First-principles data

Crystal; Symmetry; System; Functional; Calculated largest E_g near the Fermi energy [eV]; Calculated E_LUMO − E_HOMO [eV]; expt.
GeSi2N4; #11; -; B3LYP; 5.547; 5.547; -
ZrTiPt2Sn2; #160; neutral Sn vacancy (4-fold site), cell size N_atoms = 24; PBEsol; 0.316; 0.000; -
AlIn3P4; P-43m; neutral Al-on-In antisite, 32-atom cell; r2SCANh; 2.215; 2.215; AlIn3P4 (alloy, P63mc): band gap 2.05 eV (nanostructure, 300 K, cathodoluminescence)
ScBiAl2O6; #146; -; mBJ; 3.867; 3.867; -